First-principles data

Q: What does r²SCAN give for trigonal AlB2N3 (space group P3m1, #156) (pressurized to 10 GPa) (remark: without LO-TO splitting)?
A: The highest phonon wavenumber at q = 0 (without LO–TO splitting) is 1208 cm^-1.

Q: What does MS2 give for rhombohedral LaPd2In (space group R-3m, #166)?
A: The volume is 21.8 Å3/atom.
Experiment gives LaPd2In (P63/mmc) a volume of 21.84 Å³/atom (293 K, diffraction).

Q: What does HSE06 give for tetragonal BSi2As (space group I-42d, #122) (pressurized to 3 GPa)?
A: The volume is 15.8 Å3/atom.

Q: What does HSE06+D3(BJ) give for 3R-TaS2 (space group R3m, #160) ([0001] axis strained uniaxially by -2%)?
A: The calculated bandgap is 0.00 eV.

Task: estimate the r²SCAN result for half-Heusler HfRhSb.
Answer: volume 20.5 Å3/atom

Task: estimate the r²SCAN result for tetragonal zircon BiVO4 (+1.6% (001) biaxial strain).
Answer: volume 14.6 Å3/atom
As measured, unstrained BiVO4 (I41/amd) has a volume of 14.63 Å³/atom (diffraction).

Task: estimate the HSE06 result for monoclinic V2Al3 (space group C2/m, #12) ([001] axis strained uniaxially by -1%).
Answer: lowest optical phonon frequency at Γ (imaginary shown as negative) 195.9 cm^-1

Task: estimate the SCAN result for trigonal Li2SrS2 (space group P-3m1, #164).
Answer: calculated direct band gap 4.285 eV

Task: estimate the PBEsol result for tetragonal TiW3 (space group P4/mmm, #123) (remark: without LO-TO splitting).
Answer: highest phonon wavenumber at q = 0 (without LO–TO splitting) 303 cm^-1

Q: What does PBEsol give for Na2AgTlBr5Cl (space group P1)?
A: The ΔH_f is -1.02 eV atom⁻¹.

Q: What does PBEsol give for Y2Ge2O7 (space group C2/m)?
A: The volume is 14.0 Å3/atom.
As measured, Y2Ge2O7 (P43212) has a volume of 13.01 Å³/atom (295 K, diffraction).

Task: estimate the r²SCAN result for hexagonal YNi2Ge (space group P63/mmc, #194).
Answer: ΔH_f -0.61 eV atom⁻¹